Compound  Symmetry  System  Functional  Remark  Result  experimental value
Nb2Cr3Mo4  P-3m1  -  HSE06  -  density of states within about 0.2 eV of the Fermi level 0.443 states/eV per atom  -
Au6ZnGa  Pmmm  -  r²SCAN  doubtful  reflectance at 589 nm 78.87 %; extinction coefficient at 589 nm 4.022  -
In3S4  Fd-3m  ε_[001] = +1%, uniaxial  r2SCAN-L  -  density of states within about 0.4 eV of the Fermi level 0.346 states/eV per atom  -
Pb2MnZnO2SeS  P3m1  -  GGA-PBEsol  -  largest spin moment on one atom 4.226 μB  -
LaFeAl4  Pmma  -  r²SCAN  -  lattice constant a 7.678 Å; lattice constant b 4.064 Å; lattice constant c 7.008 Å; density 4.597 g/cm³; mean distance to the nearest neighbour 2.551 Å  -
EuPd5  P6/mmm  ε_biax = +0.5% in the (0001) plane  GGA-PBEsol  -  net magnetic moment 1.09 μB/atom  -
Zr2MnZn  P4/mmm  at 5 GPa  PET-OMat-S (machine-learned potential)  -  volume 16.7 Å³/atom  -
Ba2Zr2N5  P4/mmm  -  GGA-PBEsol  -  elastic constant C33 138.9 GPa; elastic constant C44 53.05 GPa; Poisson's ratio (Hill average) 0.343; longitudinal speed of sound in a polycrystal 5.344 km/s; transverse speed of sound in a polycrystal 2.612 km/s; elastic Debye temperature 338.7 K  -
CdBe4S2Se3  Imm2  -  r2SCAN0  -  calculated band gap 4.11 eV  -
Zr2Co6B  Fm-3m  -  N12  -  volume 11.7 Å³/atom  -
La2YCu3O6  C2/m  +3% biaxial strain in the (001) plane  GGA-PBEsol  -  lattice constant a 16.05 Å; lattice constant b 3.822 Å; lattice constant c 6.783 Å; density 5.280 g/cm³; mean distance to the nearest neighbour 1.944 Å; shortest distance from O to its first shell of neighbours 1.799 Å  -
Fe3Ir  P4/mmm  -  GGA-PBEsol  -  calculated band gap 0.00 eV  -
Hf5TaAlC3  P3m1  -  MACE-MPA-0 (machine-learned potential)  -  formation energy -0.51 eV/atom  -
MgCd3Se3Te  Amm2  -  PET-OMat-S (machine-learned potential)  -  volume 30.7 Å³/atom  -
Ta2Co2Al  P4/mbm  -  MS-B86bl  -  volume 14.2 Å³/atom  -
VAu5As  P4/mmm  -  PET-OMat-S (machine-learned potential)  not the ground state  lowest optical phonon at the zone centre (negative if imaginary) 51.38 cm⁻¹  -
WMo3S6Se2  Imm2  at 0.5 GPa  optB88-vdW  -  hole mass (harmonic mean over directions) 0.768 m_e  -
VInSbF6  P3  parallel spin configuration  HSE06  -  largest spin moment on one atom 2.693 μB  -
Ga2Al2B3As7  R3m  -  MACE-MPA-0 (machine-learned potential)  -  volume 19.3 Å³/atom  -
Cu4Ag2Al9  C2  -  LDA  -  density of states within about 0.4 eV of the Fermi level 0.316 states/eV per atom  -
MoFe2Pt  I-4m2  -  LDA  -  calculated band gap 0.00 eV  -
CsCrS2  Immm  FM spin arrangement  r²SCAN  -  density of states within about 0.4 eV of the Fermi level 0.413 states/eV per atom; spin polarisation near the Fermi level 99.98 %; largest spin moment on one atom 3.022 μB  -
HfCoSi  Pnma  -  r²SCAN  -  volume 14.2 Å³/atom  -
Al4PAsSb2  Cm  ε_[001] = +3%, uniaxial  GGA-PBEsol  -  hole mass (harmonic mean over directions) 0.311 m_e; energy relative to the unstrained cell 6.316 meV/atom; uniaxial stress, positive in tension 2.729 GPa  -
NaLiZnTe2  P3m1  -  ωB97X  -  calculated smallest direct gap 5.904 eV  -
Ti5Cr  Cmmm  +4.5% [001]/[010] shear strain  GGA-PBEsol  -  calculated band gap 0.00 eV  -
TlPbI3  Cmcm  ε_biax = +2.4% in the (001) plane  GGA-PBEsol  -  calculated smallest direct gap 1.902 eV  TlPbI3 (Cmcm): optical gap 2.17 eV (at an unstated temperature, by optical absorption, on a single crystal)
ZnHg2SSe2  P3m1  -  MS-PBEl  -  density of states within about 0.2 eV of the Fermi level 0.442 states/eV per atom  -
AgFeClBr3  P1  -  BLYP  doubtful: it includes the strain energy of another functional's geometry  formation energy -0.76 eV/atom  -
LiScO2  R-3m  -  evGW@r2SCAN  -  calculated smallest direct gap 6.394 eV  -
Ga2Te5  Cmc21  -  r2SCAN+rVV10  -  hole mass (harmonic mean over directions) 0.500 m_e  -
Sr2Ca3Ni2  C2/m  -  r²SCAN  -  mean distance from the Ni site to its 7 nearest neighbours 3.024 Å  -